Simulation summary

| formula | space group | system | lab value | functional | remark | result |
|---|---|---|---|---|---|---|
| phosphorus (P) | Immm | at a pressure of 4 GPa | P (Cmce) at ambient pressure: volume = 19.03 Å³/atom (293 K, diffraction) | vdW-DF-cx | - | volume per atom 14.2 Å³/atom |
| Sc2ZrCo3 | P4/mmm | - | - | PBEsol | doubtful | density of states within about 0.2 eV of the Fermi energy 0.672 states/eV per atom; spin polarization ratio near the Fermi energy 11.61 % |
| Co5PdPt2 intermetallic | R3m | - | - | PBEsol | - | density of states within about 0.2 eV of the Fermi energy 1.198 states/eV per atom; spin polarization ratio near the Fermi energy -53.03 %; max. atomic spin moment ms 1.851 Bohr magnetons |
| NaScAg2Cl6 (sodium scandium silver chloride) | R3 | - | - | PBEsol | - | wavenumber of the lowest-lying optical phonon at the Brillouin zone centre (negative if imaginary) 36.65 cm-1 |